Simulation summary

Compound & Space group & Functional & Result & measured \\
\hline
tetragonal Zr3Ni2Ru & No. 123 & r2SCAN & interband ε2 (0.5 eV) 83; interband ε2 (0.75 eV) 45; interband ε2 (1 eV) 34; interband ε2 (1.25 eV) 28; interband ε2 (1.5 eV) 24; interband ε2 (2 eV) 15 & - \\
orthorhombic SrLaGa2 & No. 38 & r2SCAN & bulk modulus 40 GPa & - \\
monoclinic ZnVCl4 & No. 10 & r²SCAN+U+rVV10 & nearest neighbours (Zn–Cl) 2.46 Å; nearest neighbours (V–Cl) 2.48 Å & - \\
monoclinic CaPdO3 & No. 11 & r²SCAN shifted to the HSE06 gap & refractive index at long wavelengths 2.65; electronic permittivity 7.02; refractive index at 589 nm 2.93; birefringence at long wavelengths 0.230; birefringence at 589 nm 0.243; onset of direct absorption at 1 per μm 2.28 eV & - \\
monoclinic Cs2Rb3InI6 & No. 12 & r²SCAN+rVV10 & mean Bader basin volume (Cs) 41.2 Å³; mean Bader basin volume (Rb) 31.0 Å³; mean Bader basin volume (In) 35.8 Å³; mean Bader basin volume (I) 62.1 Å³ & - \\
triclinic Ta7Nb2Rh2 & No. 2 & r2SCAN & states at the Fermi level per eV per atom of its element (Ta 5d) 0.67; states at the Fermi level per eV per atom of its element (Nb 4d) 0.62; states at the Fermi level per eV per atom of its element (Rh 4d) 0.59 & - \\
cubic Nb6PtGe & No. 200 & r2SCAN & mean Bader charge (Nb) 0.54 e; mean Bader charge (Pt) -2.05 e; mean Bader charge (Ge) -1.18 e & - \\
monoclinic C8H12HgN2S2 & No. 15 & HSE06 & calculated least direct gap 3.16 eV; calculated band gap with spin-orbit coupling 3.16 eV; calculated least direct gap with spin-orbit coupling 3.19 eV & - \\
monoclinic Ca2BiNiO6 & No. 11 & r²SCAN+U & elastic constant (C11) 201 GPa; elastic constant (C12) 89.4 GPa; elastic constant (C13) 96.0 GPa; elastic constant (C22) 206 GPa; elastic constant (C23) 96.4 GPa; elastic constant (C33) 209 GPa & - \\
monoclinic InWO4 & No. 14 & r²SCAN+U shifted to the HSE06 gap & calculated onset above band gap 0.51 eV; onset of direct absorption at 10 per μm 1.25 eV; direct absorption at 589 nm 1.8 per μm; efficiency of an ideal solar cell 0.5 μm thick by direct absorption 14.6 % & - \\
C2H2N4O2 & P21/c & r²SCAN+rVV10 & mean Bader charge (C) 1.29 e; mean Bader charge (H) 0.37 e; mean Bader charge (O) -0.48 e; mean Bader charge (N) -0.59 e & - \\
orthorhombic Mn3Pd2Pt3 & No. 65 & r2SCAN & resistivity times mean free path along worst axis 15.6 ×10⁻¹⁶ Ω m²; spin polarisation of current 21 % & - \\
hexagonal Co3Ir & No. 194 & r2SCAN & interband ε2 (0.5 eV) 39; interband ε2 (0.75 eV) 30; interband ε2 (1 eV) 32; interband ε2 (1.25 eV) 36; interband ε2 (1.5 eV) 45; interband ε2 (2 eV) 37 & - \\
monoclinic Ba2MnRuO6 & No. 12 & r²SCAN+U & density 6.56 g/cm³ & - \\
monoclinic Li4CrOsO6 & No. 5 & HSE06 & sizes of the largest moments within atomic spheres (Cr) 2.43 μB; sizes of the largest moments within atomic spheres (Os) 1.45 μB; sizes of the largest moments within atomic spheres (O) 0.11 μB & - \\
hexagonal Y3Sc2Sb3 & No. 193 & r²SCAN+rVV10 & mean Bader charge (Y) 1.34 e; mean Bader charge (Sc) 1.25 e; mean Bader charge (Sb) -2.08 e & - \\
monoclinic Ca3Cu2Zn4 & No. 12 & r2SCAN & field gradient Vzz (Cu) 2.21 ×10²¹ V/m²; field gradient's asymmetry (Cu) 0.23; quadrupole coupling size (Cu) 11.7 MHz; highest NQR line (Cu) 5.93 MHz & - \\
orthorhombic Y6Ni2Cu & No. 71 & r2SCAN & mean Bader basin volume (Y) 21.7 Å³; mean Bader basin volume (Ni) 26.5 Å³; mean Bader basin volume (Cu) 35.1 Å³ & - \\
orthorhombic Sr3WN3 & No. 63 & r2SCAN & magnetic moment 0.09 μB per atom & - \\
NiAs-type CoS & P63/mmc & r2SCAN & plasma frequency 2.67 eV; rms Fermi velocity 2.67 ×10⁵ m/s; resistivity times mean free path 19.7 ×10⁻¹⁶ Ω m²; lowest plasma frequency 2.17 eV; highest plasma frequency 3.47 eV; resistivity times mean free path along best axis 12.4 ×10⁻¹⁶ Ω m² & - \\
tetragonal LaZrSb & No. 129 & r²SCAN+rVV10 & plasma frequency 3.16 eV; rms Fermi velocity 4.55 ×10⁵ m/s; resistivity times mean free path 23.1 ×10⁻¹⁶ Ω m²; lowest plasma frequency 1.78 eV; highest plasma frequency 3.67 eV; resistivity times mean free path along best axis 17.2 ×10⁻¹⁶ Ω m² & - \\
cubic ScMoF6 & No. 225 & r²SCAN+U shifted to the HSE06 gap & refractive index at long wavelengths 1.52; electronic permittivity 2.30; refractive index at 589 nm 1.54; Abbe number 32; onset of direct absorption at 1 per μm 4.46 eV; calculated onset above band gap 0.45 eV & - \\
cubic Mg3AuN & No. 221 & r2SCAN & states at the Fermi level per eV per atom of its element (Au 5d) 0.022; states at the Fermi level per eV per atom of its element (N 2p) 0.25 & - \\
monoclinic C2H4F2O6Pb2S2 & No. 15 & r²SCAN+rVV10 shifted to the HSE06 gap & refractive index at long wavelengths 1.79; electronic permittivity 3.22; refractive index at 589 nm 1.82; birefringence at long wavelengths 0.018; birefringence at 589 nm 0.019; Abbe number 43 & - \\
Ti5AgSb3 & P63/mcm & r2SCAN & mean Bader charge (Ti) 1.08 e; mean Bader charge (Ag) -0.84 e; mean Bader charge (Sb) -1.52 e & - \\
tetragonal Sc3InAl2 & No. 123 & r2SCAN & shear modulus 50.2 GPa; Young's modulus 124 GPa; Poisson ratio 0.24; density 4.14 g/cm³; hydrostatic bulk modulus 78.1 GPa; universal anisotropy index 0.95 & - \\
orthorhombic Sm2Tl & No. 59 & r2SCAN & net moment without 4f moments 0.95 μB per formula unit; magnetisation without 4f moments 0.12 T; spin polarisation at Fermi level percent without 4f moments 38 & - \\
NiInZrSe3 & P21/m & r2SCAN & states at the Fermi level 0.41 per eV per atom & - \\
orthorhombic MgNi6Al5 & No. 71 & r2SCAN & wavelength (dip in reflectance) 590 nm; reflectance (dip in reflectance) 37 % & - \\
SrSiN2 & Cmce & r2SCAN & volume 13.7 Å³ per atom & SrSiN2 (P21/c): volume 13.71 Å³/atom (150 K, diffraction) \\
orthorhombic Ca7As3N2 & No. 65 & r²SCAN+rVV10 & calculated band gap 0.00 eV & - \\
PdZn2 & C2/c & r2SCAN & mean Bader charge (Pd) -0.62 e; mean Bader charge (Zn) 0.31 e & - \\